| formula | symmetry | case | method | remark | calculated band gap [eV] | experimental value |
|---|---|---|---|---|---|---|
| Ti3CoPd2 | P4/mmm | - | SOGGA | - | 0.00 | - |
| Ba3LaS4 | P2/c | - | HISS | - | 0.00 | - |
| PbSnO3 | R-3 | (11-20) surface, 8.2 Å film | HSE12s+SOC | - | 3.90 | bulk PbSnO3 (Fd-3m): band gap = 2.8 eV (powder, UV-vis diffuse reflectance) |
| PdNbHf | P4/nmm | (100)-oriented surface, 8.5 Å thick | BEEF-vdW | - | 0.00 | - |
| Tl2Te3 | C2/c | (010) surface, 9.7 Å film | HSE06 | - | 1.24 | bulk Tl2Te3 (C2/c): band gap = 0.7 eV |
| ZnGa2Po4 | I-42m | - | SCAN0 | - | 0.74 | - |
| NbTeS | Cm | - | HSE06+D3(BJ) | - | 0.00 | - |
| In2KCsO2 | P1 | - | RS-DDH | - | 1.55 | - |
| Ti2MoC3 | Pnma | (001) surface, 9.1 Å film | LDA | - | 0.00 | - |
| Sn6AuPd8 | R-3 | - | HSE12s | - | 0.00 | - |
| AlGaInScO6 | R3 | - | HSE06 | - | 4.49 | - |
| InAuAg2 | P3m1 | (11-20)-oriented surface, 6.0 Å thick | PBEsol | - | 0.00 | - |
| Pb2SrF6 | Immm | - | HLE17 | - | 5.93 | - |
| Hf3Co2PtGe3 | Amm2 | - | r2SCAN | - | 0.00 | - |
| blossite (V2Cu2O7) | - | (010)-oriented surface, 5.1 Å thick | r2SCAN | not the ground state | 0.72 | bulk V2Cu2O7 (Fdd2): band gap = 2.13 eV (powder, diffuse reflectance) |
| MnCa2O3 | Immm | - | PBEsol+DMFT | - | 4.53 | - |
| Pt2BaSb2 | C2/m | (110)-oriented surface, 9.5 Å thick | LDA | - | 0.00 | bulk Pt2BaSb2 (monoclinic variant of CaBe2Ge2 type, C2/m): band gap = 0 eV (a metal, no gap) |
| Pb2GeBr6 | C2/m | - | GW (G₀W₀@r2SCAN) | - | 3.07 | - |
| Y4HfN5 | I4/m | (110) surface, 10.7 Å film | r2SCAN | - | 0.00 | - |
| AlCr4 | - | (110)-cut slab, ≈9-Å-thick layer, film plane {310} in the underlying cubic frame, outermost Cr exchanged for Mo | HISS | - | 0.00 | - |
| Pb3Yb | - | (111)-cut slab, thickness ≈ 8 Å, Pd substituted for the outermost Pb | HISS | - | 0.00 | - |
| Tl4InBr5 | I4/m | (100) surface, 5.2 Å film | vdW-DF3-opt1 | - | 2.40 | - |
| La5Se4S | I4/mmm | (110) surface, 12.0 Å film | mBEEF | - | 0.00 | - |
| CaCs2I2Cl2 | I4/mmm | - | M06-2X | - | 6.78 | - |
| Rh3W | Pmmn | (001)-oriented surface, 4.7 Å thick | HSEsol | - | 0.00 | - |
| Pd3NiCu2 | P4/mmm | - | HSE06 | - | 0.00 | - |
| Cu4Pt | I4/mmm | (110)-oriented surface, 3.9 Å thick | HSE06 | - | 0.00 | - |
| TaNbV10 | C2/m | - | MVS | - | 0.00 | - |
| AgRh2Zr2 | P4/mbm | (100)-oriented surface, 7.5 Å thick | r2SCAN+SOC | - | 0.00 | - |
| FeCo4Ni8 | C2/m | - | PBEsol+SOC | - | 0.00 | - |
| TlFrCl3 | Fm-3m | (110)-oriented surface, 11.7 Å thick | HISS | - | 2.25 | - |
| Rh7Ni2 | P-31m | (0001) surface, 12.8 Å film | r2SCAN+rVV10 | - | 0.00 | - |